DFT (PBE) run on hexagonal BaI2, Se_I defect (4-fold site), 8.33% Se finished: cell parameter a = 9.256 Å, lattice parameter c = 5.299 Å, mean dopant-site bond length (CN = 4) = 3.251 Å, relative variation of the volume per atom = -1.072 %
DFT (PBEsol) run on SrCaScVO6 (space group I-4, tetragonal) (remark: doubtful: the cell and its end members may not have kept one structure) finished: E_mix (ref. Sr2ScVO6 and Ca2ScVO6, both I4/m) = 3.748 meV per atom
DFT (PBEsol) run on Tl3TaSe4 (space group I-43m, cubic) finished: calculated energy band gap = 2.01 eV
DFT-LDA run on HfTe2, V_Hf⁰ defect in a sheet, 36-atom cell, Hf-rich (remark: doubtful: it includes the strain energy of another functional's geometry) finished: E_form = 4.46 eV
CHGNet 0.3.0 (machine-learned potential) run on NiCu (space group C2/m, monoclinic), (100) slab, 6.2 Å film finished: surface energy γ = 1.62 J/m2
DFT (PBEsol) run on SnSiC2 (space group P3m1, trigonal), Al_Sn defect (site 1 of 3), 1 in 9 finished: ΔE_sub = -1.24 eV
LDA+SOC run on PtS2 (space group P-3m1, trigonal), isolated sheet, 3 layers finished: calculated energy band gap = 0.52 eV [experimental value: PtS2 (P-3m1): optical gap = 1.6 eV (nanostructure, 1 layer)]
HSE06 hybrid DFT run on LiCl (space group P6_3mc, hexagonal), (10-10) slab, 6.8 Å film finished: calculated E_g^dir = 7.097 eV [experimental value: bulk LiCl (rock salt, Fm-3m): band gap = 9.4 eV (mostly low-temperature values)]
DFT (PBE) run on Ga4PAs2Sb (space group P-42m, tetragonal) finished: Voigt–Reuss–Hill shear modulus = 37.87 GPa, aggregate Young's modulus Y (VRH) = 93.39 GPa, elastic modulus C11 = 94.96 GPa, elastic modulus C12 = 40.08 GPa, elastic modulus C13 = 40.14 GPa, elastic modulus C33 = 94.05 GPa
r²SCAN+rVV10 run on IrSe2 (space group C2/m, monoclinic) (remark: doubtful: it includes the strain energy of another functional's geometry) finished: formation enthalpy = -0.40 eV per atom
TPSS run on C15 NbCr2 (space group Fd-3m), neutral Nb vacancy, 24-atom cell (remark: doubtful: the average over energy may be far from the value at the Fermi level itself, and can even change the other way) finished: density of states N(E) averaged over approximately E_F ± 0.4 eV = 0.906 states/eV per atom
LDA (VWN) run on AuZr2 (space group I4/mmm, tetragonal), (001) slab, 22.8 Å film (remark: doubtful: it includes the strain energy of another functional's geometry) finished: surface energy γ = 2.47 J/m2
SevenNet-0 (machine-learned potential) run on AuTl2 (space group I4/mcm, tetragonal), (101) slab, 11.4 Å film finished: surface energy γ = 0.20 J/m2
DFT (PBEsol) run on Ag2Cu2Al (space group R3m), (11-20) surface, 4.2 Å film finished: mean distance to the closest neighbouring atom = 2.522 Å, slab thickness d between the centres of the outermost atoms = 2.921 Å, separation of the closest pair of atoms = 2.317 Å
DFT-LDA run on TiMo3CN (space group Imm2, orthorhombic), (100) slab, 6.4 Å film finished: density of states N(E) averaged over approximately E_F ± 0.2 eV = 0.906 states/eV per atom
PW91 run on Pb3SSeTe (space group P3m1), (11-20) surface, 8.7 Å film finished: calculated energy band gap = 1.09 eV